Compound, Symmetry, Functional, Result, experimental value
ZrPdZn2, #63, DFT (r2SCAN), bulk modulus 131 GPa, -
Ba2MnBi2, #72, DFT (r2SCAN), maximum local magnetic moment 4.30 μ_B; volume magnetization μ_0M 0.00 T; energetic preference for ferromagnetism over the lowest-lying alternative ordering -102 meV per magnetic atom, -
Li3SbS4, #114, DFT (r2SCAN), V/N 20.5 Å^3/atom, -
LiCrO2, #227, DFT (r2SCAN), V/N 8.6 Å^3/atom, LiCrO2 (R-3m): volume 8.76 Å³/atom (diffraction)
RhSnS, #14, DFT-PBE, magnetic moment per atom 0.00 μ_B/atom, -
Ba2PbTeO6, #148, DFT (r2SCAN), density 7.21 g/cm3; decomposition energy (negative if stable) -17 meV atom⁻¹; cohesive energy (E_coh) 4.73 eV/atom, -
Na3CrF6, #225, r²SCAN+U, density 2.98 g/cm3, -
TcO3·H2O, #8, DFT (r2SCAN), V/N 10.7 Å^3/atom, -